* MgSnN2 (I-42d, #122), -1% uniaxial strain along [100]: HSE06 calculated E_gap 2.17 eV; vs expt.: unstrained MgSnN2 (alloy, Fm-3m): band gap = 2.3 eV
* Sr2PdPtAs2 (Pc): r2SCAN+D3(BJ)-ATM calculated E_gap 0.00 eV
* Ga2AlN2P (P3m1, #156), +2% biaxial strain in the (11-20) plane: HSEsol calculated E_gap 0.00 eV
* In6PSb5 (C222, #21): r2SCANh calculated E_gap 0.52 eV
* AgInGa4Te4Se4 (P-42m): HSE06 calculated E_gap 1.29 eV
* In5AlAs6 (Pmm2, #25): PBEsol calculated E_gap 0.00 eV
* Sr2SnAgN (P4/mmm, #123): r²SCAN calculated E_gap 0.00 eV
* BaIn2Ga2 (I4/mmm), at 2 GPa: HSE06 calculated E_gap 0.00 eV
* NaLiZnTe2 (P3m1, #156): MVS calculated E_gap 2.25 eV
* Ga7P4As3 (R3m, #160): EV93 calculated E_gap 1.57 eV
* RbTlSe (R3m): MS0 calculated E_gap 1.73 eV
* TiPt2Al (Fm-3m, #225): AM05 calculated E_gap 0.00 eV
* Mo2Pd5Ir (Amm2, #38), +2.25% shear strain between [100] and [001]: LDA (VWN) calculated E_gap 0.00 eV
* NbNiSi (Imma, #74): HSE06 calculated E_gap 0.00 eV
* V2ZnN (P6_3/mmc, #194): HSE06 calculated E_gap 0.00 eV
* VW2NbSi8 (P4/mmm, #123): LDA calculated E_gap 0.00 eV
* CsCd2 (Imma, #74): LDA calculated E_gap 0.00 eV
* In6Al2P5As3 (Cm): vdW-DF3-opt2 calculated E_gap 0.50 eV
* beta-Ga2Se3 (Cc): DD-RSH-CAM calculated E_gap 2.43 eV; vs expt.: band gap = 1.98 eV (β, 300 K, electrical)
* Ir4Ni (R-3m, #166), -1% biaxial strain in the (0001) plane: LDA calculated E_gap 0.00 eV
* Ca2Al2Se5 (P-3m1): HSE06+D3 (remark: doubtful: two programs disagree under rev-vdW-DF2) calculated E_gap 1.71 eV
* BaAlSnH (P3m1, #156): mTASK calculated E_gap 1.36 eV
* PtAu4 (I4/m, #87): WC calculated E_gap 0.00 eV
* CsRb3H4Se4 (P1, #1): DD-RSH-CAM calculated E_gap 5.21 eV
* ScFe4Au (F-43m, #216): HSE06 calculated E_gap 0.00 eV
* BaSrBi2O2Te3 (Cm, #8), on the lattice of BaSrBi2O2Se3: PBEsol calculated E_gap 0.71 eV
* CsNaCd2Sb2 (P-3m1, #164): WC calculated E_gap 0.00 eV
* Ta4WRu (P4/mmm, #123): LDA calculated E_gap 0.00 eV
* Ni2PdCu3P6 (R-3): HSE06 calculated E_gap 0.00 eV
* AgCuGa2S2Te2 (C2, #5), on the lattice of AgCuIn2S2Te2: HSE06 calculated E_gap 0.97 eV
* ordered Sn0.5Si0.5O2 (Cmmm, #65), at 10 GPa: evGW@r2SCAN calculated E_gap 5.97 eV
* YC6 (R-3m): r²SCAN calculated E_gap 0.00 eV